At the PBE0 level, andradite garnet Ca3Fe2Si3O12 (remark: in its own antiferromagnetic order) shows a net magnetization of 0.00 Bohr magnetons per atom. At the rVV10 level, LuCoC2 (Amm2) shows a net magnetization of 0.00 Bohr magnetons per atom. According to PBE0, Sr3Cr2O8 (R-3m) has a net magnetization of 0.15 Bohr magnetons per atom. When Sr3Cr2O8 (monoclinic, orbitally ordered, C2/c) is measured, the saturation moment per atom is 0.1515 μB (single crystal, in a saturating field, 1.5 K, pulsed high-field magnetisation). At the OFR2 level, B20 chromium monosilicide shows a net magnetization of 0.43 Bohr magnetons per atom. According to LAK, beta-FeSe (P4/nmm) (remark: in its own antiferromagnetic order) has a net magnetization of 0.00 Bohr magnetons per atom. At the HSE06 level, Mn3Sn (P63/mmc) (remark: in its own antiferromagnetic order) shows a net magnetization of 0.00 Bohr magnetons per atom. At the RPBE level, Ca4GdO(BO3)3 (gadolinium calcium oxoborate) (Cm) (remark: in its own antiferromagnetic order) shows a net magnetization of 0.00 Bohr magnetons per atom. At the revPBE level, D03 triiron silicide shows a net magnetization of 1.28 Bohr magnetons per atom. Experimentally, Fe3Si (Fm-3m) has a saturation moment per atom of 1.2 μB (saturation magnetization). According to vdW-DF2, Heusler Ru2MnGa (Fm-3m) (remark: in its own antiferromagnetic order) has a net magnetization of 0.00 Bohr magnetons per atom. According to BEEF-vdW, rock salt titanium mononitride (Fm-3m) has a net magnetization of 0.00 Bohr magnetons per atom. According to B3LYP, LuCo3 (R-3m) has a net magnetization of 1.04 Bohr magnetons per atom. According to r2SCAN, L21 Pd2TiIn has a net magnetization of 0.00 Bohr magnetons per atom. According to HSE06+D3, MoOCl2 (molybdenum oxide dichloride) (C2/m) (remark: in its own antiferromagnetic order) has a net magnetization of 0.00 Bohr magnetons per atom. According to r2SCAN, Sc2Al (P63/mmc) has a net magnetization of 0.26 Bohr magnetons per atom. At the optB86b-vdW level, blue bronze K3Mo10O30 shows a net magnetization of 0.00 Bohr magnetons per atom. At the r2SCAN+U level, Ni3TeO6 (trinickel tellurate) (R3) (remark: in its own antiferromagnetic order) shows a net magnetization of 0.00 Bohr magnetons per atom. At the r2SCAN+D3 level, beta-Ti3Au (Pm-3n) (remark: in its own antiferromagnetic order) shows a net magnetization of 0.00 Bohr magnetons per atom. At the PBE0 level, kalininite (zinc thiochromite) shows a net magnetization of 0.86 Bohr magnetons per atom. Measurements on it find a saturation moment per atom of 0.8571 μB (single crystal, in a saturating field, 1.5 K, pulsed-field magnetisation). According to r2SCAN+U, La4Ni3O10 (Cmce) has a net magnetization of 0.24 Bohr magnetons per atom. According to HSE06+D3, bcc elemental iron (Im-3m) has a net magnetization of 2.85 Bohr magnetons per atom. Experiment gives it a saturation moment per atom of 2.22 μB (from saturation magnetisation). According to HSE06, rhombohedral vanadium trioxide (remark: in its own antiferromagnetic order) has a net magnetization of 0.00 Bohr magnetons per atom. At the HSEsol level, Mn15Si26 (I-42d) (remark: in its own antiferromagnetic order) shows a net magnetization of 0.00 Bohr magnetons per atom. According to RPBE, α-uranium disilicide (remark: in its own antiferromagnetic order) has a net magnetization of 0.00 Bohr magnetons per atom. At the r2SCAN+D3 level, BaEu2ZnO5 (Pnma) shows a net magnetization of 1.33 Bohr magnetons per atom. At the B3LYP level, Cu2NiSn (Fm-3m) shows a net magnetization of 0.00 Bohr magnetons per atom. At the HSEsol level, A15 Ti3Ir (Pm-3n) shows a net magnetization of 0.33 Bohr magnetons per atom. According to LDA, orthorhombic lithium copper vanadate (remark: in its own antiferromagnetic order) has a net magnetization of 0.00 Bohr magnetons per atom. When it is measured, the saturation moment per atom is 0.1643 μB (single crystal, in a saturating field, along c, 1.3 K, pulsed-field magnetisation). At the HSE06+D3 level, MnGeO3 (manganese metagermanate) (Pbca) (remark: D3 may have made this false; in its own antiferromagnetic order) shows a net magnetization of 0.00 Bohr magnetons per atom. At the optB86b-vdW level, olivine lithium ferrophosphate (remark: in its own antiferromagnetic order) shows a net magnetization of 0.00 Bohr magnetons per atom. When it is measured, the saturation moment per atom is 0.6286 μB (orthorhombic olivine, single crystal, in a saturating field, 5 K, pulsed-field magnetization). At the OFR2 level, γ-titanium monoaluminide (P4/mmm) shows a net magnetization of 0.00 Bohr magnetons per atom. At the r2SCAN level, LaTi2Al20 (Fd-3m) shows a net magnetization of 0.00 Bohr magnetons per atom. According to revPBE, Cs2AgF4 (Cmce) has a net magnetization of 0.14 Bohr magnetons per atom. In experiments on it, the saturation moment per atom is 0.1143 μB (K2NiF4-type layered perovskite, powder, 5 K, field-magnetization scan).